Simulation summary

With PBEsol+U, we obtain for In2Ru2O7 (space group Fd-3m) (remark: without LO-TO splitting) a top zone-centre optical mode of 750 cm^-1. Calculations on indium gallium nitride (InGa<sub>2</sub>N<sub>3</sub>) (space group Cmc2<sub>1</sub>) with r2SCAN meta-GGA (remark: without LO-TO splitting) yield a top zone-centre optical mode of 669 cm^-1. Calculations on Th(HSO<sub>4</sub>)<sub>2</sub>(SO<sub>4</sub>) (space group P-1) with r2SCAN meta-GGA (remark: without LO-TO splitting) yield a top zone-centre optical mode of 3550 cm^-1. With r2SCAN meta-GGA, we obtain for M-type GdTaO4 (space group C2/c) (remark: without LO-TO splitting) a top zone-centre optical mode of 815 cm^-1. Calculations on Mg2Al2Se4S (space group P-3m1) with r²SCAN+rVV10 (remark: without LO-TO splitting) yield a top zone-centre optical mode of 487 cm^-1. Calculations on tantalum sulfide (Ta<sub>6</sub>S) (space group P-1) with r2SCAN meta-GGA (remark: without LO-TO splitting) yield a top zone-centre optical mode of 394 cm^-1. With r2SCAN meta-GGA, we obtain for Ca<sub>2</sub>Pt<sub>2</sub>Ga intermetallic (space group C2/c) (remark: without LO-TO splitting) a top zone-centre optical mode of 236 cm^-1. Calculations on metavariscite-type InPO<sub>4</sub>·2H<sub>2</sub>O with r2SCAN meta-GGA (remark: without LO-TO splitting) yield a top zone-centre optical mode of 3447 cm^-1. Calculations on Mg3V2Al18 (space group Fd-3m) with r2SCAN meta-GGA (remark: without LO-TO splitting) yield a top zone-centre optical mode of 423 cm^-1. Calculations on antimony telluride (Sb<sub>2</sub>Te<sub>3</sub>) (space group C2/m) with r²SCAN+rVV10 (remark: without LO-TO splitting) yield a top zone-centre optical mode of 172 cm^-1. When Sb2Te3 (rhombohedral layered tetradymite type, R-3m) is measured, the highest zone-centre phonon is 165.3 cm⁻¹ (single crystal, 300 K, Raman spectroscopy). Calculations on Er<sub>2</sub>O<sub>2</sub>(CN<sub>2</sub>) (space group P-3m1) with r2SCAN meta-GGA (remark: without LO-TO splitting) yield a top zone-centre optical mode of 2140 cm^-1. With r2SCAN meta-GGA, we obtain for Li4(OH)3Cl (space group P21/m) (remark: without LO-TO splitting) a top zone-centre optical mode of 3793 cm^-1. With r²SCAN+U, we obtain for Mg30NiCoO32 (space group P4/mmm) (remark: without LO-TO splitting) a top zone-centre optical mode of 631 cm^-1. With r2SCAN meta-GGA, we obtain for NdNiAl (space group P-62m) (remark: without LO-TO splitting) a top zone-centre optical mode of 320 cm^-1. Calculations on indium tin fluoride (InSnF<sub>3</sub>) (space group Cm) with r²SCAN+rVV10 (remark: without LO-TO splitting) yield a top zone-centre optical mode of 400 cm^-1. Calculations on potassium barium vanadium oxide (KBaVO<sub>4</sub>) (space group Pnma) with r2SCAN meta-GGA (remark: has imaginary modes; without LO-TO splitting) yield a top zone-centre optical mode of 897 cm^-1.